CdBaRb4O4 in Cmc2_1 by r²SCAN -> magnetic moment per atom 0.0 Bohr magnetons per atom
MnCeAsO in P4/nmm by r²SCAN -> magnetic moment per atom 0.0 Bohr magnetons per atom
PbCl2-type barium iodide, spin-paired calculation by GGA-PBE -> enthalpy of formation -1.8 eV/atom; vs experimental value: BaI2 (Pnma): formation enthalpy = -602 kJ/mol (298 K)
TlBaLaCuO5 in P21 by r²SCAN -> maximum magnetic moment on an individual atom 0.50 μB, saturation magnetization 0.00 T, energy advantage of parallel spin alignment over the best alternative arrangement -79.5 meV per magnetic atom
AlInMgS4 in I-4 by GGA-PBE -> atomic volume 24 Å³/atom
SiSBr2 in P2_1/c by r2SCAN+D4 -> atomic volume 30 Å³/atom
Fe4U3Ge4 in Immm by r²SCAN -> maximum magnetic moment on an individual atom 2.69 μB, saturation magnetization 0.14 T, absolute DOS spin polarization at EF 57 %
germanium in I-43d by GGA-PBE -> magnetic moment per atom 0.0 Bohr magnetons per atom
SnCoF4 in C2/c by r2SCAN+U -> enthalpy of formation -2.4 eV/atom
Co4K6O11 in C2/m by r2SCAN+U -> enthalpy of formation -1.3 eV/atom
TlLaSiS4 in P21/m by HSE06 with spin-orbit coupling -> computed electronic band gap 3.3 eV
corundum-type vanadium(III) oxide by r2SCAN+U -> magnetic moment per atom 0.0 Bohr magnetons per atom
Ni4ErP2 in P4_2/mnm by r²SCAN (remark: 4f levels left out) -> computed electronic band gap 0.0 eV
RbCa2Ta3O10 in P4/mmm by r2SCAN+rVV10 -> atomic volume 14 Å³/atom; vs experimental value: volume = 13.99 Å³/atom (diffraction)
AgBr2 in I-4 by r2SCAN+rVV10 -> enthalpy of formation -0.2 eV/atom
Tl3SeF in R3c by r²SCAN -> magnetic moment per atom 0.0 Bohr magnetons per atom
NbMnCl6 in R-3 by r2SCAN+U+rVV10 -> enthalpy of formation -1.5 eV/atom
magnesium metasilicate in Cmme by r²SCAN -> computed electronic band gap 5.0 eV; vs experimental value: MgSiO3 (enstatite, Pbca): band gap = 8.8 eV (300 K, normal-incidence specular reflectance)
Al2Rh in I4/mmm by r²SCAN -> computed electronic band gap 0.0 eV
Rb2NaYCl6 in Fm-3m by r2SCAN+rVV10 -> mass per unit volume 2.81 g cm⁻³, energy relative to competing phases 15 meV per atom, energy of cohesion 3.98 eV/atom
CuSnF7 in I4mm by r²SCAN -> atomic volume 13 Å³/atom
Sn2OTe in P2_1/m by r2SCAN+rVV10 -> enthalpy of formation -0.7 eV/atom
Mo2FeFrO8 in P-3 by r2SCAN+U -> magnetic moment per atom 0.0 Bohr magnetons per atom
CuPt-ordered In2SbAs by r2SCAN+rVV10 -> mass per unit volume 5.64 g cm⁻³, energy relative to competing phases 27 meV per atom, energy of cohesion 3.04 eV/atom, N(EF) 0.01 per eV per atom